Calculations on a Cu_i^0 center in GaAl3PAs3 (space group P3m1, trigonal) (32-atom cell) with HSE06 yield a computed widest gap near the Fermi level of 0.992 eV and a computed gap between filled and empty levels of 0.000 eV.
With HSE06, we obtain for Tl3TaS3Se (space group R3m, rhombohedral) a computed widest gap near the Fermi level of 2.920 eV and a computed gap between filled and empty levels of 2.920 eV.
With WC, we obtain for a Ru_Zn center in ZnMoO4 (space group P2/c, monoclinic) (1 in 4) a computed widest gap near the Fermi level of 1.401 eV and a computed gap between filled and empty levels of 0.321 eV. When undoped ZnMoO4 (wolframite, P2/c) is measured, the band gap is 3.22 eV.
Calculations on KCu2BiCl6 (space group P-1) with r2SCAN yield a computed widest gap near the Fermi level of 2.278 eV and a computed gap between filled and empty levels of 2.278 eV.
With SOGGA11-X, we obtain for BeCd3S4 (space group P-43m, cubic) a computed widest gap near the Fermi level of 4.603 eV and a computed gap between filled and empty levels of 4.603 eV.
Calculations on a Cd_Hg^0 center in Cd3Hg2Te5 (space group Cm, monoclinic) (30-atom cell) with HSE06 yield a computed widest gap near the Fermi level of 0.892 eV and a computed gap between filled and empty levels of 0.892 eV.
With HSE06, we obtain for Sr3Sn2O7 (space group Cmcm) a computed widest gap near the Fermi level of 4.141 eV and a computed gap between filled and empty levels of 4.141 eV.
Calculations on a Bi_Ag center in chalcopyrite AgAlS2 (space group I-42d, tetragonal) (1 in 8) with DD-r2SCANH (remark: doubtful) yield a computed widest gap near the Fermi level of 1.815 eV. Experimentally, undoped AgAlS2 (I-42d) has a band gap of 3.13 eV (single crystal, room-temperature gap).
Calculations on B substituting for Ga (site 1 of 2) in In2Ga2Al3N7 (space group R3m) (1 in 6) with PBEsol yield a computed widest gap near the Fermi level of 0.698 eV and a computed gap between filled and empty levels of 0.698 eV.
With HSE06, we obtain for Ba3In2O4S2 (space group I4/mmm, tetragonal) a computed widest gap near the Fermi level of 1.315 eV and a computed gap between filled and empty levels of 1.315 eV.
Calculations on a Bi_Sb center (site 2 of 4) in Al8As3Sb5 (space group Pm, monoclinic) (1 in 20) with PBEsol yield a computed widest gap near the Fermi level of 0.685 eV and a computed gap between filled and empty levels of 0.685 eV.
With BLYP, we obtain for a Va_Ti^0 center in CaPbTi2O6 (space group Amm2, orthorhombic) (30-atom cell) (remark: doubtful) a computed widest gap near the Fermi level of 1.101 eV.
Calculations on tetragonal scheelite BiVO4 (space group I41/a, tetragonal) with optB88-vdW yield a computed widest gap near the Fermi level of 2.249 eV and a computed gap between filled and empty levels of 2.249 eV.
With HSE06, we obtain for AsP3 (space group R3, rhombohedral) a computed widest gap near the Fermi level of 1.780 eV and a computed gap between filled and empty levels of 1.780 eV.
Calculations on an Ag_Cu center in Cu2Al2Se3Te (space group C2, monoclinic) (12.5% Ag) with evGW@r2SCAN yield a computed widest gap near the Fermi level of 1.776 eV and a computed gap between filled and empty levels of 1.776 eV.
With r2SCAN, we obtain for a Mg_Ca center in CaWO4 (space group I41/a, tetragonal) (10% Mg) a computed widest gap near the Fermi level of 4.488 eV and a computed gap between filled and empty levels of 4.488 eV.
Calculations on a Va_O^0 center (3-fold site) in Sc6IrO12 (space group R-3, rhombohedral) (38-atom cell) with PBE0 yield a computed widest gap near the Fermi level of 2.556 eV, a computed gap between filled and empty levels of 2.556 eV, a net spin moment of the cell of 4 μB and a largest spin moment on one atom of 1.057 μB.
Calculations on a Se_I center in H6AlO4I (space group C2/c, monoclinic) (1 in 4) with DD-r2SCANH (remark: doubtful) yield a computed widest gap near the Fermi level of 3.973 eV.
With LDA, we obtain for a P_Sn center in pyrite-type SnO2 (space group Pa-3, cubic) (1 in 8) a computed widest gap near the Fermi level of 0.440 eV and a computed gap between filled and empty levels of 0.000 eV. In experiments on undoped SnO2 (P42/mnm), the band gap is 3.6 eV (300 K, optical).
With r2SCAN+rVV10, we obtain for an Au_W center in SrWO4 (space group C2/c, monoclinic) (1 in 4) a computed widest gap near the Fermi level of 1.615 eV and a computed gap between filled and empty levels of 0.339 eV.
With HSEsol, we obtain for PdSnSe4 (space group C2/m, monoclinic) a computed widest gap near the Fermi level of 0.323 eV and a computed gap between filled and empty levels of 0.323 eV.
With HSE06+D3(BJ), we obtain for Sn3GeS3Se5 (space group Pm) a computed widest gap near the Fermi level of 1.082 eV and a computed gap between filled and empty levels of 1.082 eV.
Calculations on a Va_Bi^0 center in tetragonal BiOBr (24-atom cell) with r2SCAN yield a computed widest gap near the Fermi level of 2.768 eV and a computed gap between filled and empty levels of 0.000 eV. In experiments on undoped BiOBr (P4/nmm), the band gap is 2.75 eV.
With DD-RSH-CAM, we obtain for a Gd_In center (site 2 of 2) in cubic In2O3 (1 in 16) a computed widest gap near the Fermi level of 3.825 eV, a computed gap between filled and empty levels of 3.825 eV, a net spin moment of the cell of 7 μB and a largest spin moment on one atom of 6.922 μB. In experiments on undoped In2O3 (cubic bixbyite, Ia-3), the band gap is 2.9 eV (indirect).
Calculations on a neutral P vacancy (next to 4 Al) in GaAl3P4 (space group Amm2) (32-atom cell) with r2SCAN yield a computed widest gap near the Fermi level of 1.024 eV and a computed gap between filled and empty levels of 0.344 eV.
Calculations on a Mn_Ge center in GeAs2Te4 (space group R-3m, rhombohedral) (1 in 4) with LDA yield a computed widest gap near the Fermi level of 0.314 eV and a computed gap between filled and empty levels of 0.314 eV.
Calculations on Pb substituting for In (site 3 of 3) in Sc4In3N7 (space group Imm2) (1 in 6) with HSE06 yield a computed widest gap near the Fermi level of 1.121 eV and a computed gap between filled and empty levels of 0.000 eV.
Calculations on Cs substituting for Ba (12-fold site) in Ba2Ta2O7 (space group Cmcm) (1 in 8) with LDA (remark: doubtful: the moment doesn't fit the electron count, so bands are partly filled on this k-mesh) yield a computed widest gap near the Fermi level of 2.906 eV and a computed gap between filled and empty levels of 0.000 eV.
Calculations on a neutral S vacancy in CdHgSTe (space group I212121) (32-atom cell) with HSEsol yield a computed widest gap near the Fermi level of 1.143 eV and a computed gap between filled and empty levels of 1.143 eV.
Calculations on AsSeCl (space group C2/m, monoclinic) with HSE06+D3(BJ) yield a computed widest gap near the Fermi level of 1.553 eV and a computed gap between filled and empty levels of 1.553 eV.
Calculations on a Mn_Zn center (site 3 of 3) in 6H-ZnS (space group P63mc, hexagonal) (1 in 18) with r2SCAN yield a computed widest gap near the Fermi level of 2.324 eV and a computed gap between filled and empty levels of 2.324 eV. Experimentally, undoped ZnS (6H, P63mc) has a band gap of 3.84 eV.
Calculations on a neutral Y vacancy (4-fold site) in SrCaY4S8 (space group R3m) (28-atom cell) with B1WC (remark: doubtful: the cells may differ in a second way, such as a distortion that only some of them made, so their differences needn't come from the stated change) yield a computed widest gap near the Fermi level of 1.693 eV, a computed gap between filled and empty levels of 1.553 eV, a net spin moment of the cell of 1 μB and a largest spin moment on one atom of 0.334 μB.